{"formula": "TaNbWMo", "sg": "I4/mmm", "case": "-0.5% biaxial strain in the (001) plane", "xc": "HSE06", "remark": "without LO-TO splitting", "highest zone-center phonon frequency [cm⁻¹]": 258}
{"formula": "FrBe2BO3F2", "sg": "No. 155", "case": "+2% biaxial strain in the (0001) plane, other dimensions held", "xc": "PBEsol", "remark": "without LO-TO splitting", "highest zone-center phonon frequency [cm⁻¹]": 1232}
{"formula": "Ti2NbAl5", "sg": "Pmmm", "xc": "PBEsol", "remark": "without LO-TO splitting", "highest zone-center phonon frequency [cm⁻¹]": 361}
{"formula": "Ga2O3", "sg": "Pbcn", "case": "-1% uniaxial strain along [001]", "xc": "HSE06", "remark": "without LO-TO splitting", "highest zone-center phonon frequency [cm⁻¹]": 753, "measured": "unstrained Ga2O3 (β, C2/m): highest zone-centre phonon 766.7 cm⁻¹ (298 K, Ag(10), highest Raman-active mode)"}
{"formula": "LiSnAs", "sg": "R-3m", "case": "-3% biaxial strain in the (10-10) plane, other dimensions held", "xc": "PBEsol", "remark": "without LO-TO splitting", "highest zone-center phonon frequency [cm⁻¹]": 369}
{"formula": "AgCuIn", "sg": "No. 107", "case": "-1.5% biaxial strain in the (100) plane", "xc": "r2SCAN", "remark": "without LO-TO splitting", "highest zone-center phonon frequency [cm⁻¹]": 155}
{"formula": "Pb3SnS4", "sg": "C2/m", "xc": "r2SCAN", "remark": "without LO-TO splitting", "highest zone-center phonon frequency [cm⁻¹]": 234}
{"formula": "cinnabar-type HgSe", "xc": "LDA", "remark": "without LO-TO splitting", "highest zone-center phonon frequency [cm⁻¹]": 210, "measured": "HgSe (F-43m): highest zone-centre phonon 133 cm⁻¹ (90 K, Raman scattering)"}